Calculated properties

formula; space group; system; observed; method; remark; result
Ti3Mo3C2N4; P-3m1; -; -; PBEsol; -; lowest zone-centre optic mode frequency (negative when imaginary) 81.26 cm-1
Ag3Cu4Al5; Cmm2; under an applied pressure of 10 GPa; -; PBE; doubtful; DOS within ~0.4 eV of EF 0.269 states/eV per atom
delta-AuSn; -; uniaxial strain ε = -2% along [1-100]; unstrained AuSn (P63/mmc): volume = 22.35 Å³/atom (diffraction); PBEsol; -; volume 23.2 Å³ per atom
Ba2ZrTiO6; P4mm; -3% biaxial strain in the (110) plane; -; PBEsol; -; "a-axis length 5.703 Å; c-axis length 4.043 Å; ρ_calc 6.446 g/cm^3; mean nearest-neighbour (NN) spacing 2.108 Å; shortest Ti–neighbor distance in the first coordination shell 1.821 Å; maximum distance from Ti to its first-shell neighbors 2.022 Å"
SnCS4; C2/m; -; -; r2SCAN; doubtful; electron band mass 0.77 mₑ
ScLa2InO6; R3; -; -; rSCAN; doubtful; hole conductivity effective mass (directional harmonic mean) 1.552 mₑ
Mg3Al4; C2/m; +1% (001) biaxial strain; -; PBE; -; N(EF) 0.364 states/eV per atom
InPS4; I-4; -; band gap = 3.44 eV; HSE06@PBE; -; calculated VBM–CBM gap 3.33 eV
Li2InGa2As; P3m1; -; -; PET-OMAD-S (machine-learned potential); -; lowest zone-centre optic mode frequency (negative when imaginary) 48.72 cm-1
H; I4/mmm; uniaxial strain ε = +2.4% along [001]; -; rev-vdW-DF2; -; average strain perpendicular to the loading direction -1.444 %
In7GaTe4Se4; Pm; uniaxial strain ε = +1% along [100]; -; PBE0@PBE; doubtful: a single step from semilocal orbitals may not be sound here; calculated minimum direct energy gap 1.120 eV
WMoAs2I2; P-6m2; -; -; rev-vdW-DF2; -; DOS within ~0.2 eV of EF 0.973 states/eV per atom